Computed values

With r²SCAN+D4, we obtain for InSbTe3 [No. 160] (+4.5% shear strain between [1-100] and [0001]) an energy relative to the unstrained cell of 0.815 meV/atom and a shear stress of 0.172 GPa.

With DFT (r2SCAN), we obtain for LaScTe [No. 129] a resistivity at 300 K of 38.2 μΩ cm.

Calculations on LiMgVO4 [No. 63] with LDA+U yield a computed band gap of 3.63 eV. Measurements on LiMgVO4 (Cmcm) find a band gap of 3.43 eV (powder, UV-Vis diffuse reflectance).

With PET-OMat-S (machine-learned potential), we obtain for Co5NiAl2 [No. 139] an energy of formation of -0.22 eV per atom.

With SG4, we obtain for RbSnAlF6 [P1] a mean electron mass of 1.10 electron masses.

Calculations on YBiO2I2 [No. 99] (+1% biaxial strain in the (001) plane) with r²SCAN+D3(BJ) (remark: without LO-TO splitting) yield a top optical phonon of 469 cm⁻¹.

Calculations on SbAsN6 [No. 146] (+1.5% uniaxial strain along [11-20]) with DFT (r2SCAN) yield a volume of 11.8 Å³ per atom.

With DFT-PBEsol, we obtain for SrPdCu4 [No. 187] an elastic constant C33 of 203.9 GPa, an elastic constant C44 of 47.43 GPa, a Drude plasma energy (mean over directions) of 4.654 eV, a Drude plasma energy (in the basal plane) of 4.620 eV, a Drude plasma energy (along c) of 4.721 eV and a resistivity times mean free path, ρλ (mean over directions) of 16.59 10⁻¹⁶ Ω m².